Calculated properties

lanthanum sulfofluoride(11-20) in P-6m2, 8.2-Å-thick slab; HSE06; surface energy per unit area: 0.79 J/m2
V5B2P in I4/mcm, neutral P antisite on the vanadium site (P(V)) (14-fold site), supercell size: 32 atoms; r2SCAN; mean radial displacement of the defect's first coordination shell (positive outward): 0.003 Å; largest host-atom relaxation distance: 0.146 Å
Ti4As3 in I-43d, neutral Ti interstitial, 28-atom cell; r2SCAN; near-Fermi-level density of states (DOS, window half-width ≈ 0.4 eV): 0.676 states/eV per atom
trirutile Ta2VO6, Co incorporated on the Ta sublattice (Co(Ta)), substitution level 1/8; r2SCAN (remark: not the ground state); energy of substitution: 3.74 eV
Co4PtNi3 in Pmma, neutral Pt-on-Co antisite (site 1 of 2), 32-atom cell, from the pure elements; N12 (remark: doubtful: it includes the strain energy of another functional's geometry); formation energy E_f: -0.14 eV
LaPd3In2 in P63/mmc, neutral In vacancy (V(In)), supercell size: 36 atoms; r2SCAN; near-Fermi-level density of states (DOS, window half-width ≈ 0.4 eV): 0.522 states/eV per atom
Mo5Ag(1 0 0) in P2/m, 8.0-Å-thick slab; HSE06; electron work function: 3.96 eV
gadolinium stannate in Fd-3m, Si incorporated on the O sublattice (Si(O)) (next to 4 Gd), substitution level 1/28; DSH (remark: doubtful); calculated max. energy gap near EF: 1.839 eV [measured: undoped Gd2Sn2O7 (Fd-3m): band gap = 4.9 eV (experimental value quoted from Pei et al.)]
HfAuCu4 in F-43m, neutral Au vacancy, 24-atom cell; r2SCAN; mean radial displacement of the defect's first coordination shell (positive outward): -0.018 Å; largest host-atom relaxation distance: 0.018 Å
Au8CuIn2 in Immm; PET-MAD-S 1.6 (machine-learned potential); minimum optical phonon frequency ω_min at the Γ point (imaginary modes negative): 32.99 1/cm
Cr7Se8 in C2/m, neutral Se vacancy (V(Se)) (site 2 of 3), supercell size: 30 atoms; r2SCAN; near-Fermi-level density of states (DOS, window half-width ≈ 0.4 eV): 0.454 states/eV per atom; electron spin polarization in an energy window around EF: 7.02 %; total magnetization of the cell: 8.258 Bohr magnetons; largest atomic spin magnetic moment: 3.875 Bohr magnetons
Mg4Ag3 in I4/mmm; MACE-MPA-0 (machine-learned potential) (remark: without LO-TO splitting); ω_max(Γ): 229 1/cm
Bi3GaO6(0 0 1) in P21/c, 4.1-Å-thick slab; r2SCAN (remark: doubtful: the cell's symmetry or starting geometry may have kept it from a lower structure); calculated lowest direct bandgap: 2.081 eV
MnAl2Ge(0 0 1) in Cmcm, 7.9-Å-thick slab; HSE06; near-Fermi-level density of states (DOS, window half-width ≈ 0.2 eV): 0.359 states/eV per atom; electron spin polarization in an energy window around EF: 13.62 %; largest atomic spin magnetic moment: 3.042 Bohr magnetons
NbCo3, film, in (0001) orientation,, approximately 14 Å thick, with Ir on the outermost Co sites; PBEsol; near-Fermi-level density of states (DOS, window half-width ≈ 0.2 eV): 1.012 states/eV per atom
Y2PbTe4(0 0 1) in C2/m, 6.8-Å-thick slab; HSE12+SOC; calculated energy band gap: 0.70 eV
ScPt2Zn3 in P6/mmm, neutral Zn-on-Pt antisite, 36-atom cell, from the pure elements; LDA (remark: doubtful: it includes the strain energy of another functional's geometry); formation energy E_f: 0.88 eV
Cs2KRhCl6 in Fm-3m; HISS+SOC; calculated energy band gap: 4.30 eV
CuC4N2H4Cl2, neutral C-on-N antisite in a sheet, 26-atom cell; PBEsol+DMFT; maximum dynamically screened moment of a d shell in the paramagnetic state: 0.727 Bohr magnetons; largest instantaneous d-electron local moment: 0.870 Bohr magnetons
NaCd2InS4(1 0 0) in I-42m, 12.1-Å-thick slab; HSE06; calculated lowest direct bandgap: 2.330 eV
HfZr2S3Se3 in Cm, isolated sheet, 2 monolayers; r2SCAN+D3(BJ) (remark: doubtful); ionisation energy: 6.08 eV
Ca2SiS4 in Fddd, (010) surface, 11.9 Å film; PET-OMat-S (machine-learned potential); surface energy per unit area: 0.59 J/m2
Ba2CaRuO6 in I4/m, neutral O vacancy (V(O)) (site 1 of 2), pure-element reservoirs, 30-atom supercell; r2SCAN (remark: not the ground state; doubtful: it includes the strain energy of another functional's geometry); formation energy E_f: 2.78 eV
RbTlI2 in R-3m; HSE06; calculated energy band gap: 3.90 eV
Ta2Co2AlSb(1 1 0) in I-42d, 4.1-Å-thick slab; r2SCAN+rVV10; electron work function: 4.37 eV
CsAcS2 in R3m; mBEEF (remark: doubtful: it includes the strain energy of another functional's geometry); formation enthalpy: -2.11 eV per atom
La2Zn4SnGe3 in P-4m2, neutral B interstitial, 30-atom cell; r2SCAN+D3(BJ)-ATM+SOC; near-Fermi-level density of states (DOS, window half-width ≈ 0.4 eV): 0.286 states/eV per atom
CaMgCu in Pbcm; PBEsol; near-Fermi-level density of states (DOS, window half-width ≈ 0.4 eV): 0.541 states/eV per atom; isotropic shear modulus μ (Hill approximation): 22.05 GPa; polycrystalline Young's modulus (Hill): 56.29 GPa; Hill-averaged Poisson ratio: 0.276; vL (polycrystal): 4.744 km/s; transverse elastic wave velocity in the polycrystal: 2.638 km/s
Sc6Zn5Sn, film, in (010) orientation,, ~7 Å thick ({110} of the parent cubic lattice), outermost Sc replaced by Lu; r2SCAN; electron work function: 3.63 eV
AgSbS(1 0 0) in Pnma, 6.2-Å-thick slab; LDA (remark: doubtful: it includes the strain energy of another functional's geometry); surface energy per unit area: 0.42 J/m2
TiIr2Ga in I4/mmm; PBEsol; C13: 194.8 GPa; C33: 372.7 GPa; C44: 119.1 GPa; Hill-averaged Poisson ratio: 0.307; vL (polycrystal): 5.246 km/s; transverse elastic wave velocity in the polycrystal: 2.770 km/s
Nb2Pd in I4/mcm; r2SCAN; calculated energy band gap: 0.00 eV